{"compound": "Ru-Co-Cu-Al compound RuCoCu2Al6", "space_group": "P3m1, trigonal", "method": "SevenNet-0 (machine-learned potential)", "elastic stiffness constant C44 [GPa]": 33.52, "Poisson's ratio (Voigt–Reuss–Hill average)": 0.366, "aggregate compressional wave velocity VP [km/s]": 5.765, "isotropic aggregate VS [km/s]": 2.650, "ΘD (elastic) [K]": 362.7}
{"compound": "Ga6AsP5", "space_group": "C222, orthorhombic", "system": "+1.6% [010] uniaxial strain, lateral dimensions fixed", "method": "GLLB-SC", "calculated direct gap Eg,dir [eV]": 2.381}
{"compound": "CuYBaS2Te", "space_group": "Cmcm, orthorhombic", "system": "lattice fixed to that of BaLaCuS2Te", "method": "HSE06 hybrid DFT", "calculated VBM–CBM gap [eV]": 1.5}
{"compound": "Au-Ag compound AuAg2", "space_group": "Immm, orthorhombic", "method": "HSE06 hybrid DFT", "remark": "doubtful: it includes the strain energy of another functional's geometry", "formation energy per atom [eV atom⁻¹]": 0.0}
{"compound": "ordered LaAu2ZnAl0.5Ga0.5", "space_group": "C222, orthorhombic", "system": "under +5.4% shear between [100] and [010]", "method": "GAM", "remark": "doubtful: the k-mesh, or the interpolation on it, may be too coarse", "near-Fermi-level density of states (DOS, window half-width ≈ 0.2 eV) [states/eV per atom]": 0.716}
{"compound": "TaC (tantalum carbide)", "space_group": "P63/mmc, hexagonal", "system": "initial structure: wurtzite", "method": "PET-MAD-S 1.6 (machine-learned potential)", "cell volume per atom [Å3/atom]": 13, "experimental value": "TaC (Fm-3m): volume = 11.04 Å³/atom (diffraction)"}
{"compound": "BAsH5Br", "space_group": "Cmc21, orthorhombic", "method": "r2SCAN+D3(BJ)", "threshold energy for strong absorption (10 per micrometer) [eV]": 5.444, "reflectance at 589 nm [%]": 8.369, "589 nm refractive index": 1.814, "k (589 nm)": 0.000, "193 nm refractive index": 2.329, "k (193 nm)": 0.582}
{"compound": "C6H16Al2Cl4N2", "space_group": "P-1, triclinic", "system": "at 0.5 GPa", "method": "r2SCAN+D3(BJ)", "largest Cl–ligand distance in the first coordination shell [Å]": 2.114, "ΔV/V0 [%]": -3.966}